Al8C3Si3 (P1) by DFT (PBEsol) → mean density of states in a window of roughly ±0.4 eV centred on E_F 0.213 states/eV per atom
monoclinic InSe (C2/m), two-dimensional structure, layer count 2 by PBE0@PBE → computed E_g 2.77 eV [measured: InSe (gamma, layered, R3m): optical gap 1.9 eV (few layers, 2 layers, photoluminescence)]
ordered Ge₀.₅Sn₀.₅O₂ (Cmmm) by DFT-LDA → formation energy from the elements -1.88 eV atom⁻¹
MoW₃SSe₇ (P3m1), Bi(W) defect (site 3 of 3), substitution level 1/9 by PBE+D3(BJ) → length of lattice vector a 3.326 angstrom, c-axis lattice parameter 25.27 angstrom, average nearest-neighbor distance at the 6-coordinate dopant site 2.803 angstrom, ΔV_atom/V_atom 3.404 %
AlIn₂P₃ (010) surface (Cc), 7.0 Å slab by r2SCAN+D3(BJ) → ionization energy 5.59 eV
ordered NbSe₁.₂₅S₀.₇₅, two-dimensional structure by DFT (PBE) (remark: doubtful: it includes the strain energy of another functional's geometry) → mixing energy relative to isostructural NbS₂ and NbSe₂ sheets -6.920 meV atom⁻¹
ZnLi₃ (Fm3̄m) by r2SCAN meta-GGA → mean density of states in a window of roughly ±0.4 eV centred on E_F 0.404 states/eV per atom
Bi₂Ca (001) surface (Cmcm), 6.8 Å slab by PBEsol+D3(BJ) (remark: doubtful: it includes the strain energy of another functional's geometry) → specific surface energy 1.09 J/m^2